{"formula": "SiC", "sg": "P63/mmc", "xc": "vdW-DF2", "remark": "without LO-TO splitting", "highest phonon wavenumber at q = 0 (without LO–TO splitting) [cm-1]": 957, "measured": "SiC (3-layer polytype, F-43m): highest zone-centre phonon 795 cm⁻¹ (Raman)"}
{"formula": "LaPd2As2", "sg": "I4/mmm", "xc": "r2SCAN", "remark": "without LO-TO splitting", "highest phonon wavenumber at q = 0 (without LO–TO splitting) [cm-1]": 229}
{"formula": "ordered Sn0.25Ge0.125Si0.625", "sg": "Cm, No. 8", "xc": "PBE", "remark": "without LO-TO splitting", "highest phonon wavenumber at q = 0 (without LO–TO splitting) [cm-1]": 429}
{"formula": "Ta3Mo", "sg": "P4/mmm, No. 123", "case": "biaxially strained by -2.25% in the (001) plane, cell otherwise fixed", "xc": "EAM (force field)", "remark": "without LO-TO splitting", "highest phonon wavenumber at q = 0 (without LO–TO splitting) [cm-1]": 217}